At the HSE level, RbAgHfTe3 (P21/m) shows a calculated band gap of 0.7 eV.

According to HSE, KCuO (Cmcm) has a calculated band gap of 2.6 eV.

According to HSE, Zn₂P₂O₇ (C2/c) has a calculated band gap of 6.0 eV.

According to G0W0 with spin-orbit coupling, Ba₃Zn₂As₂O₂ (R3̄m) has a calculated band gap of 1.5 eV.

At the r2SCAN+rVV10 level, InZr₂NS₂ (R3̄m) shows a calculated band gap of 0.0 eV.

According to HSE, Al₂(HPO₃)₃ (P6₃/m) has a calculated band gap of 8.3 eV.

At the HSE level, LiAgTe (Pnma) shows a calculated band gap of 1.4 eV.

At the r2SCAN+D4 level, MoAs₂Te₂ (P3m1) shows a calculated band gap of 0.7 eV.

At the HSE level, Li₂TiWO₆ (Pc) shows a calculated band gap of 3.7 eV.

At the HSE level, WIrGa (F4̄3m) shows a calculated band gap of 0.1 eV.

According to HSE, Zn₁₀As₂S₁₃ (Cm) has a calculated band gap of 2.4 eV.

According to r²SCAN, LuMgF₅ (Pmma) has a calculated band gap of 6.6 eV.

According to HSE, NaInBr2 (R-3m) has a calculated band gap of 2.9 eV.

According to HSE, LiInGeTe₄ (Pc) has a calculated band gap of 1.6 eV.

According to HSE, LaBiO₂Br₂ (P2₁/m) has a calculated band gap of 4.6 eV.

According to r²SCAN, cubic ReO₃ has a calculated band gap of 0.0 eV. Measurements on it find a band gap of 0 eV (a metal, no gap).

According to HSE, TlSbS₂ (P2₁/c) has a calculated band gap of 1.3 eV. When TlSbS2 (P-1) is measured, the band gap is 1.42 eV (thermal gap, conductivity vs temperature).

At the HSE level, CaWO₄ (I4₁/a) shows a calculated band gap of 5.7 eV.

According to HSE, rhombohedral LaMnO₃ has a calculated band gap of 0.0 eV. As measured, LaMnO3 (perovskite, Pnma) has a band gap of 1.1 eV (optical measurements).

At the HSE level, Sr2(O2)F2 (C2/m) shows a calculated band gap of 5.4 eV.

According to HSE, ScBr₃ (P3̄1m) has a calculated band gap of 4.2 eV. Experimentally, ScBr3 (R-3) has an optical gap of 3.5 eV (p to d band edge, approximate, optical absorption).

According to r²SCAN, cubic Cu₂S has a calculated band gap of 0.0 eV. In experiments on Cu2S (P21/c), the band gap is 1.2 eV (indirect).

At the HSE level, Hg₃TiMoO₂F₈ (P2₁) shows a calculated band gap of 3.3 eV.

According to r2SCAN+rVV10, KBiO2 (R-3m) has a calculated band gap of 1.2 eV.